Computed values

## CsCl-type CoGa, (110) facet, 8.2 Å film
LDA (VWN) results
remark: doubtful: it includes the strain energy of another functional's geometry
E_surf: 1.97 J m⁻²

## ordered NaBr0.5Cl0.5 (P4/mmm), (110) facet, 11.5 Å film
PBE+D3 results
ionization energy: 6.72 eV

## Ti2CN (P4/mmm), (110) surface, 12.9 Å film
MACE-MPA-0 (machine-learned potential) results
E_surf: 1.94 J m⁻²

## ScBAs2 (Cm)
DFT (r2SCAN) results
density of states within about 0.4 eV of the Fermi energy: 0.220 states/eV per atom

## ZnTl2ICl3 (P2_1)
AM05 results
isotropic aggregate V_P: 1.907 km/s
speed of sound (shear waves, polycrystal): 0.844 km/s
θ_D from the mean sound velocity: 90.01 K

## GaIn5Se5S (P3m1), neutral Se vacancy (VSe) (site 2 of 5), 36-atom cell
DFT (LDA) results
calculated widest DOS gap near the Fermi level E_F: 0.688 eV
calculated energy gap between occupied and unoccupied states: 0.688 eV

## ordered KBr0.25Cl0.75 (Im-3m)
DFT (PBEsol) results
CBM effective mass: 0.37 m_e

## orthorhombic WP
DFT (PBE) results
average volume per atom: 14.7 Å³ per atom
measured: volume = 14.39 Å³/atom (diffraction)

## B4NP3 (Pmm2), neutral P vacancy (VP) (site 2 of 2), 32-atom cell, from the pure elements
DFT (PBEsol) results
remark: doubtful: it includes the strain energy of another functional's geometry
E_form: 5.05 eV

## MgZn2SiO5 (P4/nmm)
SevenNet-l3i5 (machine-learned potential) results
average volume per atom: 10.9 Å³ per atom

## ScN, (001) film, about 11 Å thick, with In for the outermost Sc
DFT (PBEsol) results
ionization energy: 4.15 eV

## ordered Hf0.5Zr0.5N (P4/mmm), (110) facet, 9.0 Å film
DFT (PBEsol) results
density of states within about 0.2 eV of the Fermi energy: 0.432 states/eV per atom

## ordered Ge2.5Si1.5C (Cm)
DFT (r2SCAN) results
density of states within about 0.4 eV of the Fermi energy: 0.064 states/eV per atom

## ordered Cd0.25Mg0.75Se0.25Te0.75 (Pmm2)
DFT (LDA) results
heat of formation: -0.77 eV/atom

## 3R-MoS2 (R3m), sheet, 3 layers
PBE+D3(BJ) results
calculated band gap E_g: 1.00 eV

## ordered SrHf0.5Zr0.5O3 (P4/mbm)
MACE-MPA-0+D3(BJ) (machine-learned potential) results
average volume per atom: 13.9 Å³ per atom

## TaMoS2Se2 (P-6m2), neutral Se vacancy, 24-atom cell
DFT (LDA) results
remark: doubtful
density of states within about 0.4 eV of the Fermi energy: 0.339 states/eV per atom

## Al4W (P1), Si substitutional on Al (SiAl) (site 7 of 7), 1 in 24
DFT (PBE) results
length of lattice vector a: 5.231 Å
lattice parameter b: 5.265 Å
lattice constant c: 9.296 Å
average bond length at the dopant site (11 nearest neighbors): 2.775 Å
change in average atomic volume: -0.519 %

## ordered HfS0.5Se1.5 (C2/m), sheet, 3 layers
DFT (r2SCAN) results
E_vac − E_CBM: 5.12 eV

## ordered In0.5Ga0.5S (R3m), sheet, 3 layers
LDA (VWN) results
calculated direct gap E_g,dir: 1.021 eV

## ordered Ta0.75Nb0.25NO (Cm), neutral Ta interstitial (Ta_i), 36-atom cell, from the pure elements
MACE-MPA-0 (machine-learned potential) results
E_form: 0.38 eV

## CaMgGe2Si2 (R3m), (11-20) surface, 3.8 Å film
PET-OMat-S (machine-learned potential) results
E_surf: 0.67 J m⁻²

## ordered Ga0.8Al0.2Sb (R3m)
PET-MAD-S 1.6 (machine-learned potential) results
wavenumber of the lowest-lying optical phonon at the Brillouin zone centre (negative if imaginary): 32.63 cm^-1

## SiO2 (Pna2_1), neutral O vacancy (VO) (site 1 of 2), 24-atom cell, O-rich
DFT (PBE) results
E_form: 5.01 eV